Computed values

* monoclinic Mg₂Hg₂ZnTe₅ [No. 8], neutral Hg vacancy (V_Hg) (site 1 of 2), 30-atom cell, from the pure elements: DFT-PBEsol E_form 1.97 eV
* Ta3CN2 [R32]: DFT-r2SCAN unit cell dimension a 5.146 Å, c-axis lattice parameter 8.613 Å
* α-PbO2-type germania: DFT-PBE cell volume per atom 9.5 Å³ per atom; vs experimental value: GeO2 (P42/mnm): volume = 9.21 Å³/atom (diffraction)
* monoclinic PdNiGeSi [No. 11], (010) surface plane, 6.9 Å film: DFT-PBE density of states within about 0.2 eV of the Fermi energy 0.477 states/eV per atom